Calculated properties

Compound  Space group  Case  Theory  Remark  Result  observed
UFeGa5  #123  -  GGA-PBEsol  -  density of electronic states g(E) within roughly 0.4 eV on either side of the Fermi level 0.937 states/eV per atom; maximum local spin moment 1.477 Bohr magnetons  -
Pb6Hg2TeSSe6  #107  -  MS-B86bl  -  density of electronic states g(E) within roughly 0.4 eV on either side of the Fermi level 0.238 states/eV per atom  -
Sn3Bi2Se3Te3  C2/m  +1% biaxial strain in the (010) plane  r²SCAN  -  density of electronic states g(E) within roughly 0.4 eV on either side of the Fermi level 0.277 states/eV per atom; total energy per atom referenced to zero strain 2.038 meV per atom; average in-plane normal stress (+ tensile, − compressive) 1.048 GPa  -
AgFe2SbTe4  #42  -  r²SCAN+rVV10  not the ground state  density of electronic states g(E) within roughly 0.4 eV on either side of the Fermi level 0.570 states/eV per atom; near-E_F spin polarization -40.24 %; maximum local spin moment 3.302 Bohr magnetons  -
MoW3Rh8  #8  Cm order  r²SCAN  -  density of electronic states g(E) within roughly 0.4 eV on either side of the Fermi level 0.711 states/eV per atom  -
Pd2AlSn  #14  -  TASK  -  density of electronic states g(E) within roughly 0.4 eV on either side of the Fermi level 0.244 states/eV per atom  -
Ti10ON  P-1  -  HSE  -  density of electronic states g(E) within roughly 0.4 eV on either side of the Fermi level 0.458 states/eV per atom  -
CuSn2O3  #99  -0.75% uniaxial strain along [110]  rev-vdW-DF2  -  density of electronic states g(E) within roughly 0.4 eV on either side of the Fermi level 0.285 states/eV per atom; total energy per atom referenced to zero strain 0.542 meV per atom; axial stress under uniaxial loading (tensile positive) -1.250 GPa  -
WNi2Si3  #26  +0.75% biaxial strain in the (100) plane  GGA-PBEsol  -  density of electronic states g(E) within roughly 0.4 eV on either side of the Fermi level 0.258 states/eV per atom; total energy per atom referenced to zero strain 1.223 meV per atom; average in-plane normal stress (+ tensile, − compressive) 2.020 GPa  -
CdCrRh4Ga2  #123  -  HSE  doubtful: the average over energy may be far from the value at the Fermi level itself, and can even change the other way  density of electronic states g(E) within roughly 0.4 eV on either side of the Fermi level 0.252 states/eV per atom  -
V6WPd  #47  -  GGA-PBEsol  -  density of electronic states g(E) within roughly 0.4 eV on either side of the Fermi level 0.869 states/eV per atom; energy relative to the ordered I4/mmm structure -26.23 meV per atom  -
GePb8C3  #156  -  MS2  -  density of electronic states g(E) within roughly 0.4 eV on either side of the Fermi level 0.423 states/eV per atom  -
NbSn3S5Se3  #8  -  HSE  -  density of electronic states g(E) within roughly 0.4 eV on either side of the Fermi level 0.244 states/eV per atom  -
Zr3TaMn8  R3m  spins ferromagnetic  r²SCAN  -  density of electronic states g(E) within roughly 0.4 eV on either side of the Fermi level 0.916 states/eV per atom; near-E_F spin polarization 29.86 %; maximum local spin moment 1.913 Bohr magnetons  -
Zr3Ti3C2N4  #25  -1.2% uniaxial strain along [010]  GGA-PBEsol  -  density of electronic states g(E) within roughly 0.4 eV on either side of the Fermi level 0.324 states/eV per atom; total energy per atom referenced to zero strain 2.650 meV per atom; axial stress under uniaxial loading (tensile positive) -6.553 GPa  -
Ta3O8  #51  -0.75% uniaxial strain along [010]  r²SCAN+SOC  -  density of electronic states g(E) within roughly 0.4 eV on either side of the Fermi level 0.407 states/eV per atom  -
Ta2Nb4As3P3  #8  -  WC  -  density of electronic states g(E) within roughly 0.4 eV on either side of the Fermi level 0.264 states/eV per atom  -
Ti4CoNiAl5  #6  -3% biaxial strain in the (010) plane, other dimensions held  HISS  -  density of electronic states g(E) within roughly 0.4 eV on either side of the Fermi level 0.315 states/eV per atom; total energy per atom referenced to zero strain 30.79 meV per atom; average in-plane normal stress (+ tensile, − compressive) -11.78 GPa  -
La2CoPt3Ge4  #115  spins alternating (110) planes  r²SCAN  -  density of electronic states g(E) within roughly 0.4 eV on either side of the Fermi level 0.457 states/eV per atom; maximum local spin moment 1.521 Bohr magnetons  -
MgNi2Te3  P6322  +0.8% biaxial strain in the (0001) plane  HSE  -  density of electronic states g(E) within roughly 0.4 eV on either side of the Fermi level 0.418 states/eV per atom; total energy per atom referenced to zero strain 0.901 meV per atom; average in-plane normal stress (+ tensile, − compressive) 0.898 GPa  -
HfZr2CrC4  #1  Cm order  HSE03  -  density of electronic states g(E) within roughly 0.4 eV on either side of the Fermi level 0.213 states/eV per atom; near-E_F spin polarization 52.37 %; maximum local spin moment 2.456 Bohr magnetons  -
Pb5Si8C  #160  -  r²SCAN+rVV10  -  density of electronic states g(E) within roughly 0.4 eV on either side of the Fermi level 0.374 states/eV per atom  -
Ni2AlIn  #51  -  r²SCAN+SOC  -  density of electronic states g(E) within roughly 0.4 eV on either side of the Fermi level 0.439 states/eV per atom  -
Sc6NiPt3Cu6  #174  at 3 GPa  GGA-PBEsol  -  density of electronic states g(E) within roughly 0.4 eV on either side of the Fermi level 0.690 states/eV per atom  -
LaMnGe  #59  spins up-up-down-down  r²SCAN  -  density of electronic states g(E) within roughly 0.4 eV on either side of the Fermi level 0.647 states/eV per atom; maximum local spin moment 3.909 Bohr magnetons  LaMnGe (P4/nmm): ordered moment = 3.58 μB (for Mn, 2 K, neutron powder diffraction)
Pd2Ni  I4/mmm  spins ferromagnetic  PBEsol+SOC  -  density of electronic states g(E) within roughly 0.4 eV on either side of the Fermi level 1.462 states/eV per atom; maximum local spin moment 0.846 Bohr magnetons; magnitude of the largest atomic orbital magnetic moment 0.081 Bohr magnetons  -
Co3PO8  #166  at 20 GPa  revTPSS  -  density of electronic states g(E) within roughly 0.4 eV on either side of the Fermi level 0.577 states/eV per atom; near-E_F spin polarization -71.09 %; maximum local spin moment 0.502 Bohr magnetons  -
parkerite-type Pd3Bi2Se2  -  +0.75% uniaxial strain along [001]  r²SCAN  -  density of electronic states g(E) within roughly 0.4 eV on either side of the Fermi level 0.307 states/eV per atom; total energy per atom referenced to zero strain 0.217 meV per atom; axial stress under uniaxial loading (tensile positive) 0.391 GPa  -
Pt9LiAg2  #164  -  vdW-DF-C09  -  density of electronic states g(E) within roughly 0.4 eV on either side of the Fermi level 0.802 states/eV per atom  -
Au6Si2O7  #12  -  LDA+U  -  density of electronic states g(E) within roughly 0.4 eV on either side of the Fermi level 0.143 states/eV per atom  -
Sr2AgBi  P4/mmm  P4/mmm order with 67% unlike pairs  WC  -  density of electronic states g(E) within roughly 0.4 eV on either side of the Fermi level 0.341 states/eV per atom  -
Ag2As2SeS  Pc  -  LDA  -  density of electronic states g(E) within roughly 0.4 eV on either side of the Fermi level 0.427 states/eV per atom  -